We ran r2SCAN on La2NiSb (Pnma) and found that its average volume per atom is 27.9 Å³/atom.
We ran PBEsol on Pt6Al8Si (R-3) and found that its average volume per atom is 15.7 Å³/atom.
We ran HSE06 on L12 TiPd3 (+1.2% (111) biaxial strain) and found that its average volume per atom is 14.9 Å³/atom. Measurements on unstrained TiPd3 (Pm-3m) find a volume of 13.94 Å³/atom (diffraction).
We ran MACE-MPA-0 (machine-learned potential) on CoNi3Fe2 (P3m1) and found that its average volume per atom is 11.4 Å³/atom.